With GW (G0W0 from PBE), we obtain for ordered GeS0.5Se0.5 [P21/m] (-0.75% [010] uniaxial strain) a computed lowest direct band-gap energy E_dir of 1.375 eV. When unstrained GeS0.5Se0.5 (alloy, Pnma) is measured, the smallest direct gap is 1.38 eV (polarised absorption and photoreflectance).
Calculations on CdSb [Pbca] with DFT (PBE) (remark: doubtful: the gap is so narrow that the bands may be crossed or inverted) yield a computed lowest direct band-gap energy E_dir of 0.242 eV.
With HSE06@PBE, we obtain for Ga3P2As [Cc] (under biaxial strain of -3% in the (001) plane) a computed lowest direct band-gap energy E_dir of 2.380 eV.
With HSE06 hybrid DFT, we obtain for CuGaAsCl [I212121] (under biaxial strain of -0.8% in the (100) plane) a computed lowest direct band-gap energy E_dir of 1.413 eV.
With GW (G0W0 from LDA), we obtain for tetragonal PbTiO3 (+3% [110] uniaxial strain) a computed lowest direct band-gap energy E_dir of 3.322 eV.
With GFN1-xTB (tight binding), we obtain for GeC [R3m] a computed lowest direct band-gap energy E_dir of 3.017 eV.
Calculations on GeAs2S2Te2 [Cm] with HSE06 hybrid DFT yield a computed lowest direct band-gap energy E_dir of 0.559 eV.
With LDA (VWN), we obtain for AlNbO4 [Cmmm] (+3% uniaxial deformation along [001], cell otherwise fixed) a computed lowest direct band-gap energy E_dir of 1.528 eV.
Calculations on ordered Sn0.5Ge0.25Si0.25O2 [Cmmm] (under biaxial strain of +3% in the (001) plane) with HSE06 hybrid DFT yield a computed lowest direct band-gap energy E_dir of 2.525 eV.
With PBE+D3, we obtain for Cd3In2SnO8 [Cm] (remark: doubtful: the gap is so narrow that the bands may be crossed or inverted) a computed lowest direct band-gap energy E_dir of 0.336 eV.
Calculations on InVO4 [I41/a] with B3LYP yield a computed lowest direct band-gap energy E_dir of 3.469 eV.
With r2SCAN meta-GGA, we obtain for cubic KAlO2 a computed lowest direct band-gap energy E_dir of 3.693 eV.